First-principles data

[r²SCAN] Fe7Co2 (space group P-3m1, no. 164): magnetic moment per atom = 2.5 μB per atom
[r2SCAN+U] CsTiVF6 (space group Imma): V/N = 16 Å^3/atom
[r²SCAN] Ti3GaC2 MAX phase: r2SCAN resistivity of a square wire of width 8 nm at 300 K, including any spin-orbit correction = 25.4 micro-ohm cm, τ_Drude (300 K, r2SCAN, SOC-corrected where applicable) = 20.0 fs, phonon contribution to the resistivity at 77 K from Ziman's formula with the r2SCAN functional and any spin-orbit coupling (SOC) correction = 2.39 micro-ohm cm, plasma frequency ω_p (r²SCAN, with any spin-orbit correction) = 3.58 eV, temperature coefficient of the phonon-limited resistivity at 300 K (r2SCAN, with any spin-orbit correction) = 0.414 % per K, ratio of the largest to the smallest principal resistivity = 5.18
[r2SCAN+rVV10] SnSeS (space group P2_1/c, no. 14): magnetic moment per atom = 0.0 μB per atom
[Boltzmann equation in PET-OMat, on a structure that the potential relaxed and DFT didn't] BaMgCrF7 (space group P21/c), temperature: 300 (remark: without scattering by spins): average lattice thermal conductivity at 300 K from the Boltzmann transport equation with a machine-learned potential = 1.46 W/m-K, lattice contribution to the thermal conductivity at 300 K, maximum over all directions (Boltzmann transport, machine-learnt potential) = 1.69 W/m-K, min. principal κ_L (300 K, BTE, MLIP) = 1.33 W/m-K, max/min LTC anisotropy at 300 K (MLIP-BTE) = 1.27, orientation-averaged phonon thermal conductivity at 300 K excluding phonon-isotope scattering (BTE with MLIP force constants) = 1.47 W/m-K, κ_L along a at 300 K (MLIP, BTE) = 1.35 W/m-K
[r²SCAN] GdPb3 (space group Pm-3m, no. 221): theoretical bandgap energy = 0.0 eV
[r2SCAN+rVV10] GeSe2 (space group C2/c, no. 15): E_f = -0.3 eV/atom; vs observed: GeSe2 (P21/c): formation enthalpy = -102 kJ/mol, or -0.353 eV per atom (by combustion calorimetry in fluorine)
[r²SCAN] AgMg2AlTe4 (space group I-4, no. 82), temperature: 300, grain: 20: lattice thermal conductivity along [001] at 300 K obtained by solving the BTE with r2SCAN force constants = 2.63 W/m-K
[r2SCAN+rVV10] (112)-oriented La2GeTe4 surface (space group I-42d, no. 122): specific surface energy = 0.4 J m⁻²
[HSE06] Li2Ga7 (space group R3m, no. 160): theoretical bandgap energy = 0.2 eV
[r²SCAN] Cu3POSe3 (space group Cm, no. 8): r2SCAN electron-phonon coupling constant λ at a doping of 0.1 holes per atom = 0.37, ω_log (r2SCAN, 0.1 holes/atom) = 10.3 meV, T_c (anisotropic, r2SCAN, 0.1 holes/atom) = 0.3 K, r2SCAN-calculated critical temperature for superconductivity at a hole doping level of 0.1 per atom = 0.3 K
[r2SCAN with independent particles and HSE06's gap, where absorption reaches 1 per μm] CuCdAlTe3 (space group Cc, no. 9): photon energy at which the absorption coefficient reaches 1 μm⁻¹ = 1.86 eV
[Boltzmann equation in r2SCAN] TlZn3GaO6 (space group R3m, no. 160): off-diagonal share of κ_lat at 300 K with the r2SCAN meta-GGA = 1.50 %, ratio of maximum to minimum directional lattice thermal conductivity at 300 K from the Boltzmann transport equation with the r2SCAN functional = 1.97, κ_lat along the lowest-conductivity axis (T = 300 K, BTE, r²SCAN) = 10.01 W/m-K, mean phonon Γ/ω (r2SCAN, 300 K) = 1.6 %, κ_l,avg (300 K, phonon BTE, r2SCAN) = 16.51 W/m-K
[AMSET without the carriers' screening of phonons (r2SCAN's bands fitted to HSE06's, with spin-orbit coupling)] ordered Hg0.25Cd0.75Te (space group P-43m, no. 215): relative contribution of polar optical phonons to hole scattering in the pure crystal at 600 K = 94 %, p-type power factor anisotropy at 600 K (AMSET, best-axis peak over worst-axis value at the same doping) = 1.0, doping-optimised p-type AMSET power factor along the most favourable axis at 600 K = 10.3 μW/(cm K²), electrical conductivity σ computed with AMSET for 10¹⁹ cm⁻³ hole doping at 600 K = 31 S/cm, AMSET carrier mobility at a p-type doping level of 10¹⁹ cm⁻³ and T = 600 K = 20 cm² V⁻¹ s⁻¹
[r²SCAN] Fe5Ga3Ge2 (space group C2/m, no. 12): E_f = 0.1 eV/atom
[r²SCAN] ZrTiPd (space group Amm2, no. 38): E_f = -0.4 eV/atom